Calculated properties

We ran r2SCAN meta-GGA on a neutral Ir vacancy in Fe3Ir (Fm-3m) (32-atom cell, Ir-rich) and found that its E_form is 2.87 eV. When the (100) surface plane of Al2CuAgS4 (I-42m) (10.6 Å thin film) is calculated with r2SCAN+D3(BJ)-ATM, the γ_surf is 1.38 J m-2. When the (11-20) surface plane of CuKTe (P6_3/mmc) (8.8 Å thin film) is calculated with HSE06 hybrid DFT, the valence band maximum below the vacuum level is 4.67 eV. When AgCuPt3Ti (Pm) is calculated with HSE06 hybrid DFT, the volume is 14.9 Å³/atom. We ran r2SCAN meta-GGA on a N atom occupying a C lattice site (N(C)) (site 2 of 8) in NbTa4Hf3C8 (Cm) (substituted fraction x = 1/24) and found that its substitution energy E_sub is -1.46 eV. When the (010) surface plane of Sn2Al2GaRhSc3 (Amm2) (17.9 Å thin film) is calculated with SG4, the E_vac − EF is 3.71 eV. When the (110) surface of CaYCu2Ga4 (Amm2) (8.9 Å film) is calculated with GGA-PBEsol, the E_vac − EF is 3.41 eV. When the (110) surface of MgIrAgIn (F-43m) (4.6 Å film) is calculated with r2SCAN meta-GGA, the mean distance to the closest neighbouring atom is 2.697 angstrom, the film thickness t from the outermost nuclear positions is 2.628 angstrom and the shortest interatomic contact is 2.633 angstrom. We ran HSE06 hybrid DFT on a 2D form of PtSnTiSe6 (P312) (1-layer slab) and found that its valence band maximum below the vacuum level is 6.11 eV. We ran HSE06 hybrid DFT on a neutral As interstitial in Al5As3Se3 (Pm) (33-atom cell) and found that its calculated highest occupied to lowest unoccupied eigenvalue gap is 0.769 eV, its net spin magnetisation per cell is 1 μ_B and its maximum site-projected spin moment is 0.295 μ_B. When the (100) surface plane of NiMgSi (P4/nmm) (7.7 Å thin film) is calculated with WC, the calculated band gap Eg is 0.00 eV. When Hf4C2SiGe (P-6m2) is calculated with HSE03, the density of electronic states g(E) within roughly 0.2 eV on either side of the Fermi level is 0.289 states/eV per atom. When the (110) surface plane of BiIn2O5 (C2/c) (10.0 Å thin film) is calculated with r2SCAN meta-GGA (remark: doubtful: the cells may differ in a second way, such as a distortion that only some of them made, so their differences needn't come from the stated change), the γ_surf is 1.13 J m-2. When Cs2UBr6 (Fm-3m) is calculated with PBEsol+U, the net spin moment is 0.22 μB/atom. When Ta substituting for Zr (site 1 of 2) in HfZr6In (P-6m2) (5.56% Ta) is calculated with revTPSS, the density of electronic states g(E) within roughly 0.4 eV on either side of the Fermi level is 1.020 states/eV per atom. We ran HSE06 hybrid DFT on a Gd atom occupying a La lattice site (Gd(La)) in m-lanthanum niobate (substituted fraction x = 1/4) and found that its calculated largest energy gap near the Fermi level is 5.127 eV, its calculated highest occupied to lowest unoccupied eigenvalue gap is 5.127 eV, its net spin magnetisation per cell is 7 μ_B and its maximum site-projected spin moment is 6.948 μ_B. Experimentally, undoped LaNbO4 (monoclinic fergusonite, C2/c) has a band gap of 4.35 eV (powder, UV-vis diffuse reflectance). When Pd2AsTe (P21/c) is calculated with MS-PBEl (remark: doubtful: it includes the strain energy of another functional's geometry), the enthalpy of formation is -0.40 eV atom⁻¹. When a Si atom occupying an Al lattice site (Si(Al)) in Al4Fe8U (C2/m) (substituted fraction x = 1/8) is calculated with GGA-PBEsol (remark: doubtful), the cell parameter a is 9.581 angstrom, the cell parameter along the b axis is 8.351 angstrom, the unit-cell edge length c is 4.704 angstrom, the average bond length at the dopant site (14 nearest neighbors) is 2.693 angstrom and the volumetric strain based on volume per atom is -0.467 %. We ran MACE-MPA-0 (machine-learned potential) on Ga2Y6SeS11 (Cm) and found that its enthalpy of formation is -1.73 eV atom⁻¹. We ran optB88-vdW on GaB4P4Sb (Imm2) and found that its density of electronic states g(E) within roughly 0.4 eV on either side of the Fermi level is 0.030 states/eV per atom. We ran r2SCAN meta-GGA on the (001) surface plane of SnPdS (P2_13) (6.1 Å thin film) and found that its mean distance to the closest neighbouring atom is 2.393 angstrom, its film thickness t from the outermost nuclear positions is 4.012 angstrom and its shortest interatomic contact is 2.327 angstrom. When the (100) surface of CsNaPo (P4/nmm) (8.0 Å film) is calculated with HSE06 hybrid DFT, the valence band maximum below the vacuum level is 4.13 eV. We ran GGA-PBEsol on an Au atom occupying a Rh lattice site (Au(Rh)) (13-fold site) in Rh3Sc2Y (P4/mmm) (substituted fraction x = 1/12) and found that its substitution energy E_sub is 0.35 eV. When CdI2-type VBr2 (P-3m1) is calculated with evGW0@r2SCAN (remark: not the ground state), the calculated band gap Eg is 4.32 eV.